DFT results

With r2SCAN+U, we obtain for iron(III) selenite (Fe<sub>2</sub>(SeO<sub>3</sub>)<sub>3</sub>) [P6<sub>3</sub>/m] an a-axis length of 7.942 Å and a lattice parameter c of 7.371 Å. Experimentally, it has a = 7.872, c = 7.326 Å (single crystal, single-crystal X-ray diffraction). Calculations on Bi2Mo3O12 [P21/c] (on the r2SCAN structure) with G0W0 and the Bethe-Salpeter equation, for the lowest exciton, which may be dark or indirect yield a calculated optical band gap energy of 3.68 eV. Experiment gives Bi2Mo3O12 (P21/c) a band gap of 2.88 eV. With HSE06, corrected for spin-orbit coupling, we obtain for galena (PbS) [Fm-3m] a calculated band gap of 0.35 eV. Experiment gives it a band gap of 0.4 eV (bulk). Calculations on gadolinium orthoaluminate perovskite [Pnma] with r²SCAN yield an E<sub>coh</sub> of 6.81 eV per atom. With revPBE+D3, we obtain for D03 trimanganese silicide a Mn spin moment of 2.03 μ_B. Experimentally, it has an ordered moment of 0.19 μB (D0_3, for Mn, 4.2 K, B/D sites). Calculations on GaTi<sub>2</sub> [P6<sub>3</sub>/mmc] with HSE06+D3 yield a net magnetic moment μ of 0.27 μ_B/atom. With PBE, we obtain for TiP-type molybdenum monocarbide a modulus of elasticity in shear (isotropic) of 139 GPa, a tensile modulus (isotropic) of 366 GPa, a Poisson's ratio (polycrystalline average) of 0.318, an elastic modulus C<sub>11</sub> of 512 GPa, an elastic modulus C<sub>12</sub> of 158 GPa and an elastic modulus C<sub>13</sub> of 308 GPa. Experiment gives MoC (hexagonal) a Poisson's ratio of 0.204. With AM05, we obtain for rock salt europium monoselenide a Eu spin moment of 6.72 μ_B. In experiments on it, the ordered moment is 6.96 μB (NaCl type, for Eu, extrapolated to 0 K). Calculations on γ-copper monobromide with optB86b-vdW yield a modulus of elasticity in shear (isotropic) of 10.1 GPa, a tensile modulus (isotropic) of 28.4 GPa, a Poisson's ratio (polycrystalline average) of 0.404, an elastic modulus C<sub>11</sub> of 56.1 GPa, an elastic modulus C<sub>12</sub> of 45.4 GPa and an elastic modulus C<sub>13</sub> of 45.4 GPa. Experimentally, it has a C11 of 43.5 GPa and a C12 of 34.9 GPa. With BEEF-vdW, we obtain for LiFePO4 [Pnma] an a-axis length of 10.491 Å, a lattice parameter b of 6.056 Å and a lattice parameter c of 4.741 Å. Experimentally, it has a = 10.337, b = 6.011, c = 4.695 Å (olivine, Pnma setting, X-ray powder diffraction, on the paper's own axes). Calculations on hexagonal phosphorus(V) oxide with HSE06 (remark: it relaxed far from the starting structure) yield an enthalpy of formation of -2.03 eV per atom. Measurements on it find a formation enthalpy of -713.2 kcal/mol (hexagonal (H form), 298 K). Calculations on alpha-Cs3Sb2Cl9 [P321] with r²SCAN yield an a-axis length of 7.664 Å and a lattice parameter c of 9.362 Å. As measured, it has a = 7.633, c = 9.345 Å (diffraction). With HSE06, we obtain for cubic cobalt diselenide [Pa-3] an enthalpy of formation of -0.39 eV per atom. Experimentally, it has a formation enthalpy of -92.5 kJ/mol, or -0.32 eV/atom (298.15 K, from cell measurements at 343 to 431 K, electrochemical cell). With OFR2, we obtain for B2 AuEr an atomic volume of 21.6 A^3/atom. Experiment gives it a volume of 21.94 Å³/atom (diffraction). With optB86b-vdW, we obtain for farringtonite tribasic magnesium phosphate [P2<sub>1</sub>/c] an enthalpy of formation of -2.75 eV per atom. In the lab, Mg3(PO4)2 (P21/c) shows a formation enthalpy of -3780.7 kJ/mol (farringtonite, 298 K). Calculations on TbMnO3 [Pnma] with revPBE yield a highest Γ phonon frequency (with NAC) of 643 cm-1. With revPBE+D3, we obtain for BaCuB2O5 [C2] a calculated E<sub>g</sub>^dir of 1.03 eV. Calculations on Ba2InSbSe5 [Cmc21] (on the r2SCAN+rVV10 structure) with r2SCAN0 yield a calculated E<sub>g</sub>^dir of 2.88 eV. With HSE06, we obtain for C40 NbSi2 [P6222] a net magnetic moment μ of 0.08 μ_B/atom. With G0W0 from r2SCAN, plus r2SCAN's shift by spin-orbit coupling, we obtain for Cd<sub>4</sub>P<sub>2</sub>I<sub>3</sub> [Pbca] (using the r2SCAN-rVV10 relaxed structure) a calculated E<sub>g</sub>^dir of 2.49 eV. With revTPSS, we obtain for Sr-åkermanite (Sr2MgSi2O7) [P-421m] an enthalpy of formation of -3.04 eV per atom. In the lab, it shows a formation enthalpy of -921.74 kcal/mol, or -3.3309 eV/atom (298 K). Calculations on wulfenite (lead molybdenum oxide) [I4<sub>1</sub>/a] with BLYP yield an enthalpy of formation of -1.99 eV per atom. In the lab, it shows a formation enthalpy of -1051.9 kJ/mol, or -1.817 eV/atom (wulfenite, 298.15 K). With rVV10, we obtain for tricalcium tungstate (Ca<sub>3</sub>WO<sub>6</sub>) [P2<sub>1</sub>/c] an enthalpy of formation of -3.05 eV per atom. In the lab, it shows a formation enthalpy of -2930.5 kJ/mol (298 K). Calculations on orthorhombic tritantalum pentanitride with HSE06+D3 (remark: the highest of several in any direction) yield an ω<sub>LO</sub>(q → 0) of 1005 cm-1. With r2SCAN+D3, we obtain for monoclinic lanthanum(III) phosphate a calculated band gap of 5.44 eV. As measured, it has an optical gap of 8.0 eV (host exciton creation energy near 10 K). With vdW-DF3-opt2, we obtain for Tl3CuNb2Se12 [P21/c] an atomic volume of 26.2 A^3/atom. Experiment gives Tl3CuNb2Se12 (P21/c) a volume of 26.09 Å³/atom (175 K, diffraction). Calculations on spinel manganous ferrite with B3LYP yield an enthalpy of formation of -1.91 eV per atom. Experimentally, MnFe2O4 (Fd-3m) has a formation enthalpy of -1229 kJ/mol, or -1.8194 eV/atom (298 K). Calculations on PdCs<sub>2</sub>Se<sub>8</sub> [I4<sub>1</sub>/acd] with PBEsol yield an atomic volume of 32.3 A^3/atom. Calculations on wurtzite cadmium(II) selenide [P6<sub>3</sub>mc] with BLYP yield an elastic modulus C<sub>33</sub> of 67.2 GPa, an elastic modulus C<sub>44</sub> of 12.8 GPa and an elastic modulus C<sub>66</sub> of 14.2 GPa. Experiment gives CdSe (P63mc) a C33 of 83.55 GPa (hexagonal, single crystal, 298 K), a C44 of 13.4 GPa (hexagonal, single crystal, 298 K) and a C66 of 14.4 GPa (wurtzite, single crystal). With PBEsol, we obtain for Ba2GdNbO6 [I4/m] an atomic volume of 15.0 A^3/atom. In the lab, it shows a volume of 15.33 Å³/atom (diffraction). Calculations on AuCdCsS<sub>2</sub> [Cmme] (using the r2SCAN-rVV10 relaxed structure) with HSE06 with spin-orbit coupling yield a calculated band gap of 2.94 eV. As measured, AuCdCsS2 (phase not stated) has a band gap of 3.0 eV. Calculations on Cs2CuCl4 [Pnma] with SCAN yield an a-axis length of 9.773 Å, a lattice parameter b of 7.571 Å and a lattice parameter c of 12.321 Å. In experiments on Cs2CuCl4 (Pnma), a = 9.769, b = 7.607, c = 12.381 Å (diffraction, on the paper's own axes).